DFT results

With r2SCAN+rVV10, we obtain for the (100) surface of scandium manganese ruthenium silicide ScMnRuSi2 in I-4m2, tetragonal (7.7 Å thin film) a theoretical band-gap energy of 0.00 eV. With HSE03, we obtain for the (110) rock-salt tin selenide surface (8.4 Å thin film) a theoretical band-gap energy of 0.95 eV. Measurements on bulk SnSe (orthorhombic (GeS-type, Pnma)) find a band gap of 0.89 eV (single crystal, 300 K, optical absorption).